First-principles data

orthorhombic TiSiO$_{4}$ (space group Pmc2$_{1}$, No. 26) was studied in mTASK, where its calculated bandgap equals 3.13 eV.

Within r2SCAN, trigonal HfTaGaC (space group P-3m1, No. 164) (biaxial ε$_{∥}$ = +0.5%, (11-20) plane) is found to have a volume per atom of 15.2 Å³ per atom.

Within PBEsol+D3(BJ), orthorhombic BS (space group Fmm2, No. 42) (remark: without LO-TO splitting) is found to have a highest optical phonon frequency at Γ of 1016 cm⁻¹. As measured, BS (rhombohedral, gamma-GaS type, R-3m) has a highest zone-centre phonon of 1047 cm⁻¹ (powder, 300 K, Raman spectroscopy).

Within PBEsol, cubic Na$_{2}$LiRhH$_{6}$ (space group Fm-3m, No. 225) is found to have an effective mass of electrons of 0.68 m_e.

Within r2SCAN, orthorhombic Sc$_{2}$Cu$_{2}$Zn (space group Immm, No. 71) is found to have a crystal density of 5.623 g/cm3, a mean nearest-neighbour distance of 2.532 Å, a lattice constant a of 4.126 Å, a lattice constant b of 5.250 Å, a lattice parameter c of 7.699 Å and an average Cu-site bond length (10 nearest neighbors) of 2.707 Å.

Within rVV10, monoclinic TaNbPt$_{2}$S$_{6}$Se$_{2}$ (space group Cm, No. 8) (biaxial ε$_{∥}$ = -1.5%, (001) plane) is found to have a volume per atom of 20.0 Å³ per atom.

Within r2SCAN, orthorhombic Ca$_{2}$MgPAs (space group Cmc2$_{1}$, No. 36) (ε$_{biax}$ = +2.4% in the (010) plane, all other strains zero) (remark: without LO-TO splitting) is found to have a highest optical phonon frequency at Γ of 327 cm⁻¹.

Within r2SCAN, trigonal Hf$_{4}$V$_{2}$CN (space group P-3m1, No. 164) is found to have an electronic DOS in a window of about ±0.2 eV centered on the Fermi energy of 0.708 states/eV per atom, a spin polarization near E$_{F}$ of 12.13 % and a maximum local spin moment of 1.820 Bohr magnetons.

Ag2InBS4 (space group I-4) (+3% biaxial strain in the (001) plane) was studied in r2SCAN, where its lattice constant a equals 5.829 Å, its lattice parameter c equals 9.660 Å, its crystal density equals 4.751 g/cm3, its mean nearest-neighbour distance equals 2.180 Å, its smallest first-neighbour distance of sulfur equals 1.946 Å and its longest S–neighbour distance in the first coordination sphere equals 1.946 Å.

orthorhombic Ca$_{2}$Au (space group Cmce, No. 64) (+1% uniaxial deformation along [100]) was studied in r2SCAN (remark: without LO-TO splitting), where its highest optical phonon frequency at Γ equals 176 cm⁻¹.

rhombohedral Pb$_{2}$Zn$_{3}$S$_{2}$Se$_{3}$ (space group R3m, No. 160) was studied in r2SCAN, where its crystal density equals 5.631 g/cm3, its mean nearest-neighbour distance equals 2.502 Å, its lattice constant a equals 4.013 Å, its lattice parameter c equals 57.83 Å and its average Pb-site bond length (4 nearest neighbors) equals 2.913 Å.

Within rev-vdW-DF2, triclinic Ba$_{2}$AlGa$_{3}$O$_{8}$ (space group P1, No. 1) (remark: doubtful: it includes the strain energy of another functional's geometry) is found to have an energy of mixing ΔE$_{mix}$ (reference states: BaAl$_{2}$O$_{4}$ and BaGa$_{2}$O$_{4}$, both in space group C2) of 4.809 meV per atom.

monoclinic TaNb$_{3}$BC$_{3}$ (space group Cm, No. 8) was studied in HSE06, where its volume per atom equals 10.9 Å³ per atom.

Within r2SCAN, cubic Mg$_{3}$NiO$_{4}$ (space group Pm-3m, No. 221) (-1.5% uniaxial deformation along [110]) is found to have a volume per atom of 9.1 Å³ per atom.

Within LDA, K2ScH5 (space group P4/mmm) is found to have a lowest Γ-point phonon frequency excluding acoustic modes (imaginary reported as negative) of -286.2 cm⁻¹.

Within HSE06+D3(BJ), monoclinic Sb$_{4}$TeSe$_{5}$ (space group Cm, No. 8) is found to have a volume per atom of 26.3 Å³ per atom.

orthorhombic LaPdZn$_{2}$Al (space group Imm2, No. 44) was studied in HSE06, where its electronic DOS in a window of about ±0.2 eV centered on the Fermi energy equals 0.593 states/eV per atom.

Within HSEsol, GeSi3C6 (space group Cm) is found to have a volume per atom of 9.5 Å³ per atom.

trigonal RaPbTeO$_{6}$ (space group P312, No. 149) was studied in r2SCAN, where its low-frequency dielectric constant equals 10.7.

Within PBEsol, tetragonal BaMnP (space group P4/nmm, No. 129) is found to have a magnetic moment per atom of 0.49 μB per atom.

MgCdTe2 (space group I-42d) was studied in LDA, where its heat of formation equals -0.60 eV atom⁻¹.

Within HSE06, hexagonal WV$_{3}$C$_{4}$ (space group P-6m2, No. 187) (constrained to the WMo$_{3}$C$_{4}$ lattice) is found to have an electronic DOS in a window of about ±0.2 eV centered on the Fermi energy of 0.541 states/eV per atom.

Within TASK, tetragonal Fr$_{2}$NbSeCl$_{5}$ (space group I4mm, No. 107) (+3% uniaxial deformation along [001]) is found to have a calculated lowest direct bandgap of 2.468 eV.

cubic Mn$_{2}$FeSn (space group F-43m, No. 216) was studied in optB88-vdW, where its electronic DOS in a window of about ±0.2 eV centered on the Fermi energy equals 1.302 states/eV per atom, its mean Fermi speed equals 1.824 10⁵ m/s, its spin polarization near E$_{F}$ equals -27.03 % and its maximum local spin moment equals 2.839 Bohr magnetons.

orthorhombic MgCdSeTe (space group I2$_{1}$2$_{1}$2$_{1}$, No. 24) was studied in LDA, where its effective mass of electrons equals 0.13 m_e.

zinc-blende CaSe was studied in r2SCAN, where its lattice constant a equals 6.570 Å, its crystal density equals 2.789 g/cm3, its mean nearest-neighbour distance equals 2.845 Å and its mean Ca–neighbor distance (4 nearest neighbors) equals 2.845 Å. Measurements on CaSe (Fm-3m) find a density of 3.82 g/cm³.

Within PBEsol, cubic CaCdAl$_{4}$ (space group F-43m, No. 216) is found to have a bulk elastic modulus of 59 GPa.

Within PBEsol+DMFT, tetragonal Sc$_{2}$RuNi (space group P4/mmm, No. 123) (P = 5 GPa) is found to have a maximum dynamically screened moment of a d shell in the paramagnetic state of 0.052 Bohr magnetons, a max. d-shell μ$_{inst}$ of 1.421 Bohr magnetons and a quasiparticle mass renormalization of 1.083.

tetragonal TiNbGa$_{2}$As$_{2}$ (space group P4mm, No. 99) was studied in HSE06 (remark: without LO-TO splitting), where its highest optical phonon frequency at Γ equals 276 cm⁻¹.

Within r2SCAN, monoclinic LiO$_{8}$ (space group Cm, No. 8) (P = 6 GPa) is found to have a lowest Γ-point phonon frequency excluding acoustic modes (imaginary reported as negative) of -37.38 cm⁻¹.

cubic Hf$_{3}$Au (space group Pm-3n, No. 223) was studied in HSE06 (remark: without LO-TO splitting), where its highest optical phonon frequency at Γ equals 210 cm⁻¹.

Within HSEsol, orthorhombic CoBiS (space group Pmn2$_{1}$, No. 31) (remark: without LO-TO splitting) is found to have a highest optical phonon frequency at Γ of 356 cm⁻¹.